W2Se3Te (P3m1, #156), uniaxially strained by -2% along [11-20] by rev-vdW-DF2 → V/N 21.5 Å3/atom
Al5Ni (R-3c, #167) by EAM (force field) → V/N 14.6 Å3/atom
TiHfSr2O6 (Fm-3m, #225) by PBEsol → V/N 12.7 Å3/atom
Cd5SeTe4 (I4/mmm, #139) by PBEsol → V/N 26.2 Å3/atom
NbTaN2 (P3m1, #156) by PET-OMAD-S (machine-learned potential) → V/N 12.8 Å3/atom
Sb2Te3 (R-3m, #166) by vdW-DF-cx → V/N 32.9 Å3/atom; vs experiment: volume 31.24 Å³/atom (diffraction)
Mo3ZrSi4 (Pmm2, #25) by PBEsol → V/N 15.3 Å3/atom
TaPtNi2Si4 (Pm) by PET-OMat-S (machine-learned potential) → V/N 14.3 Å3/atom
ZrTaS4 (P2/m, #10) by PBE+D3(BJ) → V/N 19.9 Å3/atom
Nb3TaO8 (Cmmm, #65), -1% (001) biaxial strain by PBEsol → V/N 11.6 Å3/atom
NbCuCs2Se4 (Fddd, #70), under 1.5 GPa pressure by PBEsol → V/N 30.1 Å3/atom; vs experiment: NbCuCs2Se4 (Fddd) at ambient pressure: volume 33.39 Å³/atom (293 K, diffraction)
AlInO2 (R-3m, #166) by PBE → V/N 12.0 Å3/atom
wurtzite SiGe (P63mc) by GFN1-xTB (tight binding) → V/N 23.2 Å3/atom
MnTe (P63/mmc), at 3 GPa by PBEsol → V/N 20.0 Å3/atom; vs experiment: MnTe (P63/mmc) at ambient pressure: volume 25.20 Å³/atom (diffraction)
ThCr2Si2-type Ni2BaAs2 by MACE-MPA-0 (machine-learned potential) → V/N 20.2 Å3/atom
wurtzite ZnS (P63mc) by RPBE+D3 → V/N 19.6 Å3/atom; vs experiment: volume 19.81 Å³/atom (diffraction)
WMoS4 (P-6m2, #187), -0.5% (0001) biaxial strain by PBE+D3(BJ) → V/N 17.2 Å3/atom
Ge3N4 (I-43d, #220), under 15 GPa pressure by r2SCAN → V/N 10.6 Å3/atom
orthorhombic tridymite (SiO2) (C2221), +0.75% uniaxial strain along [100] by PET-OMAD-S (machine-learned potential) → V/N 15.5 Å3/atom; vs experiment: unstrained SiO2 (C2221): volume 15.08 Å³/atom (diffraction)
HfZn2GeO6 (R3, #146) by PBE → V/N 11.0 Å3/atom
CoAg (Cmmm) by EAM (force field) → V/N 14.3 Å3/atom
LiCl (P63mc, #186), -2.4% (0001) biaxial strain by PBEsol → V/N 19.6 Å3/atom; vs experiment: unstrained LiCl (Fm-3m): volume 17.00 Å³/atom (diffraction)
Cd3ZnSeTe3 (R3m) by PET-MAD-S 1.6 (machine-learned potential) → V/N 31.9 Å3/atom
Se (P3121) by PET-MAD-S 1.6+D3(BJ) (machine-learned potential) (remark: doubtful: it relaxed to a cell whose proportions differ from the given one's by over 8%) → V/N 27.6 Å3/atom; vs experiment: volume 27.10 Å³/atom (diffraction)